Simulation summary

ilmenite-type MgSnO₃
functional: rigid-ion Morse (force field)
cell volume per atom: 11 Å³/atom

B1 HfN, +2% uniaxial strain along [001]
functional: SevenNet-l3i5 (machine-learned potential)
cell volume per atom: 12 Å³/atom
observed: unstrained HfN (Fm-3m): volume = 11.53 Å³/atom (diffraction)

rhombohedral Bi [R-3m, No. 166], at 1 GPa
functional: PBEsol
cell volume per atom: 34 Å³/atom
observed: Bi (R-3m) at ambient pressure: volume = 35.38 Å³/atom (diffraction)

cubic RuTe₂ [Pa-3, No. 205]
functional: PBEsol
cell volume per atom: 22 Å³/atom
observed: volume = 21.75 Å³/atom (diffraction)

Cr2B [I4/mcm]
functional: PET-OMAD-S (machine-learned potential)
cell volume per atom: 9 Å³/atom
observed: volume = 9.67 Å³/atom (diffraction)

CsCl-type IrAl
functional: r²SCAN
cell volume per atom: 13 Å³/atom

B2 YZn [Pm-3m, No. 221], +3% uniaxial strain along [001]
functional: MACE-MPA-0 (machine-learned potential)
cell volume per atom: 23 Å³/atom
observed: unstrained YZn (Pm-3m): volume = 22.56 Å³/atom (diffraction)

NaCl-type CaSe, at 6 GPa
functional: PBE+D3(BJ)
cell volume per atom: 23 Å³/atom

Mg2Si [Fm-3m], -1.5% biaxial strain in the (001) plane
functional: PBEsol
cell volume per atom: 21 Å³/atom
observed: unstrained Mg2Si (Fm-3m): volume = 21.22 Å³/atom (diffraction)

cubic TiBr₂ [Fm-3m, No. 225]
functional: r²SCAN
cell volume per atom: 25 Å³/atom

tetragonal ordered Cd₀.₅Zn₀.₅Se [P-4m2, No. 115]
functional: PBEsol
cell volume per atom: 25 Å³/atom

cubic Ru₃OsSi₄ [Im-3m, No. 229]
functional: PBEsol
cell volume per atom: 12 Å³/atom

B1 SrSe, +3% biaxial strain in the (001) plane
functional: optB88-vdW
cell volume per atom: 32 Å³/atom
observed: unstrained SrSe (Fm-3m): volume = 30.23 Å³/atom (diffraction)

monoclinic ordered CdSe₀.₅S₀.₅ [Cm, No. 8]
functional: PBEsol
cell volume per atom: 26 Å³/atom

K4ZnAs2 [R-3m], +1% biaxial strain in the (0001) plane
functional: LDA
cell volume per atom: 34 Å³/atom
observed: unstrained K4ZnAs2 (R-3m): volume = 36.67 Å³/atom (293 K, diffraction)

hcp Ca [P6₃/mmc, No. 194], started as hcp
functional: PBEsol
cell volume per atom: 41 Å³/atom
observed: Ca (Fm-3m): volume = 43.93 Å³/atom (298 K, diffraction)